Simulation summary

Compound, Space group, Case, Theory, Remark, Result, observed
Ti2FeAl3, P63/mmc, "Mn substituting for Fe, 25% Mn", LDA (VWN), -, density of electronic states g(E) within roughly 0.4 eV on either side of the Fermi level 1.024 states/eV per atom; largest single-site spin moment (m_max) 0.002 μ_B, -
Ba2ThAg2Se5, C2/m, "(100) facet, 12.7 Å film", vdW-DF2, -, EA 3.4 eV, -
Sc4PtZn2Ga, R-3m, "Lu atom occupying a Sc lattice site (8-fold site), 1 in 16", DFT-HSE06, -, density of electronic states g(E) within roughly 0.4 eV on either side of the Fermi level 0.388 states/eV per atom, -
MoVPt2Se8, P2, "freestanding sheet, 2 layers", r²SCAN+rVV10, -, net spin moment 0.1 μB/atom, -
ScSb3Se4S2, Pm, -, HSE06+D3, -, density 5.001 g/cc; average nearest-neighbor distance 2.627 Å; unit-cell parameter a 7.008 Å; lattice parameter b 3.883 Å; lattice constant c 9.937 Å; β (conventional cell) 104.0 degrees, -
mercury(II) tungstate, C2/c, "Zn atom occupying a Hg lattice site, 1 in 4", OFR2, doubtful: it includes the strain energy of another functional's geometry, energy of substitution -1.8 eV, -
Ca4Ga2Al, R-3m, -, DFT-PBEsol, -, density of electronic states g(E) within roughly 0.2 eV on either side of the Fermi level 0.555 states/eV per atom, -
Hf2WTiO8, Pm, -, DFT-HSE06, doubtful: the cell isn't fully relaxed, density of electronic states g(E) within roughly 0.4 eV on either side of the Fermi level 0.005 states/eV per atom; largest single-site spin moment (m_max) 0.751 μ_B, -
TiSiSb, P4/nmm, "(100) surface, 5.4 Å film", DFT-PBEsol, -, surface energy σ 1.7 J m-2, -
SrMgZn2Ge2, P-3m1, "(11-20) surface, 4.3 Å film", DFT-r2SCAN, -, density of electronic states g(E) within roughly 0.2 eV on either side of the Fermi level 0.147 states/eV per atom, -
NbNi7, P-6m2, -, DFT-r2SCAN, "doubtful: the average over energy may be far from the value at the Fermi level itself, and can even change the other way", density of electronic states g(E) within roughly 0.4 eV on either side of the Fermi level 1.399 states/eV per atom, -
In2CdGa5Se6S2, R3m, close pair, rVV10, doubtful: the reference from which the result counts may be unsound, pair interaction energy (negative = attractive) -0.314 eV, -
ordered SnS1.5Se0.25Te0.25, Cm, "neutral S-site vacancy (site 4 of 4), 24-atom cell", DFT (LDA), -, calculated HOMO-LUMO gap 0.000 eV, -
La4YAu5, P4/mmm, "(110) facet, 7.8 Å film", DFT-r2SCAN, -, density of electronic states g(E) within roughly 0.2 eV on either side of the Fermi level 0.836 states/eV per atom, -
La4AuBr5, C2/m, "(010) facet, 6.1 Å film", DFT-r2SCAN, -, density of electronic states g(E) within roughly 0.2 eV on either side of the Fermi level 0.686 states/eV per atom, -
PtAl4Si, R-3m, "(10-10) facet, 7.3 Å film", DFT-HSE06, -, density of electronic states g(E) within roughly 0.2 eV on either side of the Fermi level 0.310 states/eV per atom, -
ZrCuGa, P-6m2, "(11-20) facet, 6.2 Å film", HISS, doubtful: it includes the strain energy of another functional's geometry, surface energy σ 2.0 J m-2, -
WNiP, P-62m, -, DFT-PBEsol, -, mean atomic volume 12 A^3/atom, -
ordered CsAl0.5Ga0.5C2O6, P-1, -, TPSS, doubtful: it includes the strain energy of another functional's geometry, excess enthalpy over a mechanical mixture of R-3 CsAlC2O6 and R-3 CsGaC2O6 0.790 meV per atom, -
TiNbZn4, F-43m, -, DFT-r2SCAN, -, unit-cell parameter a 7.063 Å, -
GdLa2O3, -, "(10-10) slab, about 9 Å thick (on the ordered crystal's own axes)", DFT-PBEsol, -, density of electronic states g(E) within roughly 0.2 eV on either side of the Fermi level 0.454 states/eV per atom; degree of spin polarisation around EF -3.56 %; largest single-site spin moment (m_max) 6.749 μ_B, -
Hf3NbCN2, I4mm, "Ti substituting for Hf (4-fold site), 1 in 15", DFT-r2SCAN, -, energy of substitution -0.1 eV, -
LaPtGa2Ge, Fmm2, -, DFT-r2SCAN, "doubtful: the k-mesh, or the interpolation on it, may be too coarse", unit-cell parameter a 6.202 Å; lattice parameter b 6.165 Å, -
Ir3Rh, -, "(111) slab, about 9 Å thick", TM, doubtful, density of electronic states g(E) within roughly 0.2 eV on either side of the Fermi level 1.143 states/eV per atom, -
lithium peroxide, P4_2/mnm, -, DD-PBE0, -, calculated maximum gap around the Fermi energy 8.165 eV; calculated HOMO-LUMO gap 8.165 eV, "LiO (P63/mmc): optical gap = 3.0 eV (powder, 295 K, UV/Vis diffuse reflectance)"
NaGeCl3, R3c, "neutral Na-site vacancy, 30-atom cell, from the pure elements", DFT-r2SCAN, -, formation energy 4.1 eV, -
MgPt6Pd, Fm-3m, "Al substituting for Mg, 1 in 4", DFT-HSE06, -, density of electronic states g(E) within roughly 0.4 eV on either side of the Fermi level 0.733 states/eV per atom, -
Pd4Au2Cu5, C2/m, "(100) facet, 6.4 Å film", DFT-r2SCAN, -, average nearest-neighbor distance 2.532 Å; z_max − z_min of the slab's atomic positions 5.306 Å; minimum distance between any two atoms 2.448 Å, -
BaCu2Al3, Cmcm, -, optPBE-vdW, -, density of electronic states g(E) within roughly 0.4 eV on either side of the Fermi level 0.294 states/eV per atom, -
TiRh3, Pm-3m, "Pb atom occupying a Ti lattice site, 1 in 8", DFT-PBEsol, -, energy of substitution 2.9 eV, -
ScCu2O4, C2/c, "Zr atom occupying a Sc lattice site, 1 in 4", DFT (LDA), -, net spin magnetisation per cell 0.007 μ_B; largest single-site spin moment (m_max) 0.006 μ_B, -
Hf5Te8, C2/m, "neutral Hf-site vacancy (site 1 of 3), 26-atom cell", DFT-HSE06, -, density of electronic states g(E) within roughly 0.4 eV on either side of the Fermi level 0.299 states/eV per atom, -